GaAlAsP [Pmc2$_{1}$] | WC | volume: 21.9 Å³/atom
rock-salt magnesium sulfide [Fm-3m] | DFT (PBE) | volume: 17.8 Å³/atom; vs measured: volume 17.61 Å³/atom (diffraction)
PbSnS$_{2}$, sheet | DFT (PBEsol) | electron affinity: 3.19 eV
titanium orthosilicate (TiSiO$_{4}$) [P2] | DFT (PBEsol) | lattice constant a: 5.821 Å | lattice constant b: 5.333 Å | lattice constant c: 9.240 Å
Sr$_{2}$Ca$_{2}$SnGe [Pmn2$_{1}$] | PET-OMat-S (machine-learned potential) | bulk modulus: 29 GPa
RuCuAl$_{4}$ (100) surface [I422], 9.0 Å film | DFT (PBE) | work function: 4.29 eV
SnBi2S3 [Immm] | SCAN | density of states within about 0.4 eV of the Fermi level: 0.422 states/eV per atom
ScNbB$_{2}$ (100) surface [Pmn2$_{1}$], 9.5 Å film | r2SCAN meta-GGA | work function: 3.48 eV